Calculated properties

formula; symmetry; case; experimental value; functional; result
Bi4GeTe7; P-3m1; -; band gap 0.22 eV (0 K, intrinsic conductivity against temperature); HSEsol; theoretical least direct gap 0.88 eV
Pt; Fm-3m; -; -; LAK; net moment 0.5 μB/atom
cubic RuSe2; -; -; volume 17.42 Å³/atom (diffraction); DFT-HSE06; volume 17 Å³/atom
red bronze KMo3O9; C2/m; on the r2SCAN structure; -; G0W0@r2SCAN; theoretical band gap 1.4 eV